First-principles data

crystal & space group & case & theory & remark & calculated VBM–CBM gap [eV] & measured \\
\hline
alpha-quartz SiO₂ & P3₂21 & - & DFT-PBE & - & 6.04 & band gap 8.9 eV (hexagonal, direct) \\
Ca₂TiSiO₆ & P4/mmm & -2.25% strain applied along the [001] axis & DFT (r2SCAN) & - & 2.57 & - \\
Na₂Be₃S₄ & P6̄m2 & -1.2% equibiaxial strain in (0001) & rSCAN & - & 2.73 & - \\
Ag3Cd & P63/mmc & - & revTPSS & - & 0.00 & - \\
RuAsI & P-6m2 & - & rev-vdW-DF2 & - & 0.00 & - \\
Ru2Si & P-62m & at 5 GPa & DFT (LDA) & - & 0.00 & - \\
CdS & R3m & - & DFT (r2SCAN) & - & 1.49 & CdS (phase not stated): band gap 2.4 eV (direct, bulk) \\
cubic Pb₂LuNbO₆ & - & - & SCAN & - & 2.71 & - \\
KBiO₃ & R3̄c & - & PBE0@PBE & doubtful: the step to a band edge, which was taken from another method's bands, may not hold here & 1.02 & KBiO3 (phase not stated): band gap 2.04 eV \\
HfTiTaNbN4 & P2/m & - & DFT-PBEsol & - & 0.00 & - \\
Sc4InN5 & Immm & - & DFT (r2SCAN) & - & 1.00 & - \\
RuCoIr₂Si₈ & P2/m & at 2.5 gigapascals & optB88-vdW & - & 0.00 & - \\
ZnSiN₂ & R3m & - & PBE0 & - & 2.74 & - \\
Sn2S3Se & Pm & +3% biaxial strain in the (100) plane & GW (G0W0 from PBEsol) & - & 1.14 & - \\
ordered MoS₁.₅Se₀.₅ & P3m1 & -1% strain applied along the [11̄00] axis & HSE06@PBE & - & 1.17 & MoS1.5Se0.5 (alloy, P63/mmc): optical gap 1.79 eV (1 layer, photoluminescence) \\
SnSi₁₁ & Cm & - & PBE0@PBE & - & 1.53 & - \\